Calculations on HfCo8 (I4/mmm) with r2SCAN yield a magnetization M of 1.39 Bohr magnetons per atom.
Calculations on Ta3MoSi2 (Fmm2) with PBEsol yield a N(E) within ~0.2 eV of EF of 0.790 states/eV per atom.
With PET-OMat-S+D3(BJ) (machine-learned potential), we obtain for C10H12N2 (P2_1/c) (P = 0.5 GPa) (remark: doubtful: it relaxed to a cell whose proportions differ from the given one's by over 8%) a mean atomic volume of 8.8 A^3/atom. Experimentally, C10H12N2 (P21/c) at ambient pressure has a volume of 9.28 Å³/atom (298 K, diffraction).
Calculations on AuSbS2 (Pnma) with r2SCAN+D3(BJ) yield a 50th-percentile optical transition energy of 3.354 eV.
With r2SCAN, we obtain for SbSO (I4/mmm) a N(E) within ~0.2 eV of EF of 0.064 states/eV per atom.
With r2SCAN, we obtain for Cu3NiTe4 (P-43m) a mean atomic volume of 23.9 A^3/atom.
With BEEF-vdW, we obtain for CoSnO3 (R-3) (uniaxial strain ε = -2% along [0001]) a magnetization M of 0.60 Bohr magnetons per atom.
With HSE06, we obtain for SiC2N4 (Pn-3m) (+3.6% biaxial strain in (111), no Poisson relaxation) an average distance from each atom to its closest neighbor of 1.288 Å, a shortest center-to-vertex distance in the C coordination polyhedron of 1.214 Å and a distance from C to its farthest first-shell neighbor of 1.217 Å.
With PBEsol, we obtain for URhSn5 (P4/mmm) a magnetization M of 0.33 Bohr magnetons per atom.
With PBEsol, we obtain for VPt7Ge2 (I4/mmm) a magnetization M of 0.09 Bohr magnetons per atom.
Calculations on MgCdY6Al4 (P4/mmm) with LDA yield a N(E) within ~0.4 eV of EF of 0.599 states/eV per atom.
With r2SCAN, we obtain for Cu2CrSiSe4 (I-42m) a N(E) within ~0.2 eV of EF of 0.166 states/eV per atom, a spin polarization P close to the Fermi level of 99.98 % and a highest spin moment of any atom of 3.826 μB.
With WC, we obtain for CoPtNi2 (I-4m2) a magnetization M of 0.86 Bohr magnetons per atom.
With DD-r2SCANH, we obtain for TeSe3O (P1) (+3% biaxial strain in the (001) plane) a calculated E_gap of 1.80 eV.
Calculations on C10H8Cl2F2N2Pt (P-1) (P = 0.5 GPa) with r2SCAN+D3(BJ) yield a minimum optical phonon frequency ω_min at the Γ point (imaginary modes negative) of 62.72 cm⁻¹.
Calculations on K3VTe4 (I-43m) with r2SCAN+D3(BJ)-ATM yield a mean atomic volume of 36.8 A^3/atom.
With QSGW, we obtain for GeSiO3 (Pm-3m) a calculated E_gap of 4.00 eV.
Calculations on AgCuAlInSe4 (I-4) with r2SCAN yield a direction-averaged hole mass mh (harmonic mean) of 0.228 m0, a Voigt–Reuss–Hill shear modulus of 20.59 GPa, a VRH-averaged elastic modulus E of 55.57 GPa, a C11 of 79.15 GPa and a C12 of 55.22 GPa.
Calculations on NiAs-type MgSe (P63/mmc) with PBEsol yield a mean atomic volume of 20.3 A^3/atom.
With N12, we obtain for 8H-ZnS (+2.4% biaxial strain in (11-20), no Poisson relaxation) an electron effective mass m* of 0.19 m0. Experimentally, unstrained ZnS (phase not stated) has an electron mass of 0.27 m_e.
With LDA, we obtain for HfSiO4 (Cmmm) (-1.2% isotropic strain within the (010) plane) a direction-averaged hole mass mh (harmonic mean) of 1.647 m0.
With rMS-RPBEl, we obtain for Au7Ge (Fm-3m) (remark: doubtful) a N(E) within ~0.2 eV of EF of 0.317 states/eV per atom.
Calculations on Ba2Ca2PBiS (I4mm) with MACE-MPA-0+D3(BJ) (machine-learned potential) yield a minimum optical phonon frequency ω_min at the Γ point (imaginary modes negative) of 12.18 cm⁻¹.
With MACE-MPA-0 (machine-learned potential), we obtain for PtInSi (P4/nmm) (uniaxial strain ε = -0.75% along [110]) an energy difference ΔE with respect to the unstrained lattice of 0.226 meV/atom and a stress along the uniaxial loading direction (positive for tension) of -0.502 GPa.
With r2SCAN, we obtain for Sn2Ge2SSe3 (I4/mmm) an E_f of -0.23 eV atom⁻¹.
With ωB97X, we obtain for hexagonal LiO (P6_3/mmc) (-1.5% isotropic strain within the (10-10) plane) a calculated E_gap of 10.21 eV. Measurements on unstrained LiO (P63/mmc) find an optical gap of 3.0 eV (powder, 295 K, UV/Vis diffuse reflectance).
Calculations on Ir2Co7Ni (P3m1) (at 20 GPa) with PBEsol yield a magnetization M of 1.09 Bohr magnetons per atom.
Calculations on USiS (P4/nmm) with PBEsol yield a N(E) within ~0.2 eV of EF of 1.504 states/eV per atom, a spin polarization P close to the Fermi level of 63.65 % and a highest spin moment of any atom of 1.367 μB.
With vdW-DF-cx, we obtain for SrNiIn (Pnma) (lattice fixed to that of SrPtIn) a N(E) within ~0.4 eV of EF of 0.728 states/eV per atom.
With PBEsol, we obtain for Y6CoBiSb (P-6) (+2% isotropic strain within the (10-10) plane) an energy difference ΔE with respect to the unstrained lattice of 6.387 meV/atom and an average of the two in-plane principal stresses (tension taken as positive) of 1.893 GPa.
Calculations on Mn6FeInO2 (Fm-3m) (-3.6% isotropic strain within the (001) plane) with PBEsol yield a magnetization M of 1.89 Bohr magnetons per atom.
With r2SCAN, we obtain for YLuBi2 (P4/mmm) (remark: without LO-TO splitting) a highest-frequency Γ mode without LO–TO splitting of 152 cm⁻¹.